With RPA@r2SCAN, we obtain for AlBNP [Pmc2₁, #26] an enthalpy of formation of -0.68 eV atom⁻¹.
With r2SCAN, we obtain for In₃GaP₃As [Pm, #6] a lowest ω_opt(Γ) (< 0 if imaginary) of 57.54 cm⁻¹.
Calculations on dehydroxylated pyrophyllite (Al2Si4O11) [P-1] (+2.25% biaxial strain in the (001) plane) with r2SCAN+D3(BJ) yield an average volume per atom of 13.3 Å3/atom. Experiment gives unstrained Al2Si4O11 (P-1) a volume of 13.02 Å³/atom (diffraction).
Calculations on Ir₅RhSi₄ [C2/m, #12] (+3.6% biaxial strain parallel to (001)) with PBEsol yield a lowest ω_opt(Γ) (< 0 if imaginary) of 60.50 cm⁻¹.
Calculations on Rb₂NaCaF₆ [Fm3̄m, #225] (P = 9 GPa) with HSE06 yield a lowest ω_opt(Γ) (< 0 if imaginary) of -51.57 cm⁻¹.
With MACE-MPA-0 (machine-learned potential), we obtain for Sc₂AgC [R3̄m, #166] a bulk modulus K of 76 GPa.
Calculations on Li2O [P42/mnm] (+0.75% uniaxial strain along [100]) with HSE12s yield a theoretical energy gap of 5.49 eV. In the lab, unstrained Li2O (Fm-3m) shows a band gap of 8.0 eV.
With HSE06, we obtain for PbSb2O6 [C2/m] a bulk modulus K of 92 GPa.
With BEEF-vdW, we obtain for Sn₂S₃Te [P3m1, #156] (remark: doubtful: it relaxed to a cell whose proportions differ from the given one's by over 8%) an average volume per atom of 28.0 Å3/atom.
With PBEsol, we obtain for Tl₃Cd₂Cl₇ [I4/mmm, #139] a lowest ω_opt(Γ) (< 0 if imaginary) of -33.42 cm⁻¹, a mean electronic dielectric constant ε_∞ of 4.139 and a directionally averaged long-wavelength refractive index of 2.034.
With LDA, we obtain for Ca₃Al₄Ga₂ [P6̄2m, #189] a theoretical energy gap of 0.00 eV.
With r2SCAN, we obtain for HgCu₂Bi [Pmmn, #59] a lowest ω_opt(Γ) (< 0 if imaginary) of 33.63 cm⁻¹.
With HSE06, we obtain for KNaZn2As2 [P-3m1] (on the lattice of KNaZn2P2) a theoretical energy gap of 1.51 eV.
With PBEsol, we obtain for Au3InSnBi [R3] (remark: without LO-TO splitting) a highest phonon wavenumber at q = 0 (without LO–TO splitting) of 153 cm⁻¹.
Calculations on AgPS [Pnma] with PET-OMat-S (machine-learned potential) yield an isotropic shear modulus μ (Hill approximation) of 18.53 GPa, a Hill-averaged Young's modulus of 49.74 GPa, a polycrystalline Poisson's ratio ν (Hill average) of 0.342, a polycrystalline longitudinal sound velocity of 4.166 km s⁻¹, a polycrystalline transverse sound velocity of 2.042 km s⁻¹ and a Debye temperature from elastic constants of 246.4 K.
Calculations on In₆AlAs₆P [R3m, #160] with PET-MAD-S 1.6 (machine-learned potential) (remark: without LO-TO splitting) yield a highest phonon wavenumber at q = 0 (without LO–TO splitting) of 421 cm⁻¹.
With G0W0+BSE, we obtain for disilicon dinitride oxide (Si₂N₂O) [Cmc2₁, #36] (-0.8% biaxial strain parallel to (100)) a refractive index at λ = 589 nm from the Bethe–Salpeter equation of 1.853. Experiment gives unstrained Si2N2O (sinoite, Cmc21) a refractive index of 1.85 (at 589 nm, greatest principal value).
Calculations on MoNi₃ [Pmmm, #47] with MACE-MPA-0 (machine-learned potential) (remark: without LO-TO splitting) yield a highest phonon wavenumber at q = 0 (without LO–TO splitting) of 214 cm⁻¹.
Calculations on Ca₆SeS₅ [C2/m, #12] with PET-OMAD-S (machine-learned potential) yield an isotropic shear modulus μ (Hill approximation) of 38.94 GPa, a Hill-averaged Young's modulus of 95.82 GPa, a highest phonon frequency at q = 0 for the cell used in the calculation of 268.9 cm⁻¹, a polycrystalline Poisson's ratio ν (Hill average) of 0.230, a polycrystalline longitudinal sound velocity of 6.177 km s⁻¹ and a polycrystalline transverse sound velocity of 3.657 km s⁻¹.
With MACE-MPA-0 (machine-learned potential), we obtain for CdZn₃O₄ [P4̄m2, #115] an elastic stiffness coefficient c44 of 46.31 GPa, a polycrystalline Poisson's ratio ν (Hill average) of 0.371, a polycrystalline longitudinal sound velocity of 5.239 km s⁻¹, a polycrystalline transverse sound velocity of 2.371 km s⁻¹ and a Debye temperature from elastic constants of 334.7 K.
With PET-OMAD-S (machine-learned potential), we obtain for Pb₄S₂SeTe [I4̄m2, #119] an average volume per atom of 28.5 Å3/atom.
Calculations on cubic TiS2 [Fd-3m] (-2.25% biaxial strain in the (110) plane) with r2SCAN yield a density of 3.251 g/cm3, a nearest-neighbor distance averaged over all atoms of 2.409 Å, a shortest Ti–X distance (X in the first shell) of 2.405 Å, a longest Ti bond length in the first coordination shell of 2.428 Å and a strain component in the direction normal to (110) of 1.377 %. As measured, unstrained TiS2 (hexagonal, P-3m1) has a density of 3.22 g/cm³.
Calculations on Al₃GaN₄ [Pm3̄m, #221] with PBEsol yield a highest phonon frequency at q = 0 for the cell used in the calculation of 675.8 cm⁻¹ and a mixing energy relative to AlN and GaN in the Fm3̄m structure of 27.97 meV per atom.
With r2SCAN, we obtain for La₂PTe [P4/mmm, #123] an in-plane ρ_0 × λ (⊥ c) of 20.91 10⁻¹⁶ Ω m² and a product of resistivity and electron mean free path along the c direction of 22.67 10⁻¹⁶ Ω m².
Calculations on Cd₂Mg₃S₂Te₃ [R3m, #160] with r2SCAN+rVV10 yield an average volume per atom of 29.6 Å3/atom.
With r2SCAN, we obtain for InAlPSb [Pmm2, #25] (P = 6 GPa) an average volume per atom of 25.1 Å3/atom.
Calculations on bismuth antimonate (BiSbO₄) [P1, #1] with r2SCAN (remark: doubtful: two programs disagree under PBEsol) yield a hole conductivity effective mass (directional harmonic mean) of 3.776 m0.
With WC, we obtain for NaGaAs [C2/m] (-3% biaxial strain in the (001) plane) an average volume per atom of 22.7 Å3/atom.
Calculations on LuAu2Si2 [I4/mmm] with HSE06 yield an average DOS within approximately ±0.2 eV of the Fermi level of 0.173 states/eV per atom.
With PBEsol+D3(BJ), we obtain for Si3C [P-4m2] (+1.6% biaxial strain in the (001) plane) an average DOS within approximately ±0.2 eV of the Fermi level of 0.132 states/eV per atom, a directionally averaged bare plasma frequency of 1.748 eV, an in-plane Drude plasma frequency of 1.902 eV, a ρ_0λ averaged over transport directions of 78.79 10⁻¹⁶ Ω m², an in-plane ρ_0 × λ (⊥ c) of 67.50 10⁻¹⁶ Ω m² and a product of resistivity and electron mean free path along the c direction of 118.4 10⁻¹⁶ Ω m².
Calculations on Fe₂CoIr₆ [P3̄1m, #162] (+3% biaxial strain parallel to (0001)) with WC yield an average DOS within approximately ±0.2 eV of the Fermi level of 1.051 states/eV per atom, an electron spin polarization in an energy window around E_F of -10.50 % and a largest local magnetic moment (spin contribution) of 2.591 μ_B.
Calculations on Si₄Ge₃Sn [R3m, #160] with PBEsol yield an enthalpy of formation of 0.07 eV atom⁻¹.